DFT results

* C$_{2}$LiMgO$_{3}$TaTi$_{2}$ (space group P6$_{3}$mc): r²SCAN volume 10.2 Å³/atom
* Pr2Pt2O7 (space group Fd-3m): HSE (remark: 4f levels left out) computed band gap 2.60 eV
* Cd$_{3}$Hg$_{3}$K$_{2}$Po$_{4}$Te$_{3}$ (space group P3): r2SCAN+rVV10 volume 34.5 Å³/atom
* C$_{3}$MoSc$_{2}$ (space group P$\bar{3}$m1): r²SCAN net magnetic moment 0.00 μB/atom
* ordered Cd$_{0.5}$Zn$_{0.5}$P$_{2}$ (space group P4$_{1}$): HSEsol net magnetic moment 0.00 μB/atom
* Cu$_{2}$GeO$_{3}$ (space group Cmc2$_{1}$): GGA-PBEsol computed least direct gap 0.54 eV, computed band gap with spin-orbit coupling 0.33 eV
* As$_{6}$CuNaSi$_{6}$ (space group P2/m): r²SCAN shear modulus 22 GPa, Young's modulus 53 GPa
* B$_{2}$InMoO$_{6}$ (space group R$\bar{3}$): r2SCAN+U bulk modulus 183 GPa
* AgNiO$_{4}$V (space group Pnma): r2SCAN+U largest atomic moment 1.69 μB, magnetisation 0.00 T, lead of parallel spins over the best other order -3 meV per magnetic atom
* Al$_{2}$GeZn (space group P4/mmm): r²SCAN root-mean-square Fermi velocity 15.60 10⁵ m/s, plasma frequency along a 11.68 eV, plasma frequency along b 11.68 eV, plasma frequency along c 11.44 eV
* beta-FeSi$_{2}$: r²SCAN lattice thermal conductivity along a at 300 K by the Boltzmann equation in r2SCAN 26.59 W/(m K), lattice thermal conductivity along b at 300 K by the Boltzmann equation in r2SCAN 26.92 W/(m K), lattice thermal conductivity along c at 300 K by the Boltzmann equation in r2SCAN 27.23 W/(m K), free path beyond which half of the heat is carried at 300 K by the Boltzmann equation in r2SCAN 53.9 nm, mean lattice thermal conductivity with one isotope of each element at 300 K by the Boltzmann equation in r2SCAN 27.83 W/(m K), share of the heat-carrying phonons' scattering that is by four-phonon collisions at 300 K by the Boltzmann equation in r2SCAN 3.0 %; vs measured: thermal conductivity = 4 W/(m K) (β, 300 K, lattice part, n-type), thermal conductivity = 12 W/(m K) (thermoelectric material)
* Cs$_{2}$Cu$_{5}$NaSe$_{6}$ (space group P$\bar{4}$m2): r²SCAN contrast of the reflectance between polarisations at 555 nm 2 points
* AgCu2TaS4 (space group P-42m): r2SCAN+rVV10 with the gap of HSE06, with independent particles film's extinction coefficient k at 193 nm 0.84, film's refractive index n at 193 nm 1.98
* BiCoO$_{5}$P (space group P2$_{1}$/c): r2SCAN+U volume 12.8 Å³/atom; vs measured: volume = 12.71 Å³/atom (293 K, diffraction)
* SmAcBe2O5 (space group P21/c): r2SCAN, of the electrons alone, at long wavelengths birefringence 0.065, refractive index 2.004
* I$_{2}$Zr (space group P6$_{3}$/mmc), temperature: 300: r2SCAN+D4 lattice thermal conductivity along c at 300 K by the Boltzmann equation in r2SCAN 0.93 W/(m K)
* Tb12P3Se10 (space group P-1): r²SCAN (remark: 4f moments left out) net magnetic moment 0.00 μB/atom
* YBe2VN4 (space group I-42m): r²SCAN volume 10.1 Å³/atom
* ZnTcO3 (space group Pca21): r²SCAN density 6.69 g/cm³, energy above competing phases 58 meV/atom, cohesive energy 4.85 eV/atom
* CdO$_{11}$V$_{4}$ (space group C2/m): r²SCAN bulk modulus 90 GPa
* Be$_{7}$N$_{6}$Si (space group Pmm2): r²SCAN density 2.92 g/cm³, energy above competing phases 51 meV/atom, cohesive energy 5.50 eV/atom
* (SOF3)(BF4) (space group P3m1): HSE06+D3 computed least direct gap 7.00 eV, density 1.67 g/cm³, energy above competing phases 125 meV/atom
* CuPrRaS$_{3}$ (space group Pnma): r2SCAN+rVV10 density 5.55 g/cm³, energy above competing phases 55 meV/atom
* BCa$_{3}$O$_{3}$Sb (space group P6$_{3}$/mmc): r²SCAN lattice thermal conductivity in its best direction at 300 K by the Boltzmann equation in r2SCAN 3.02 W/(m K)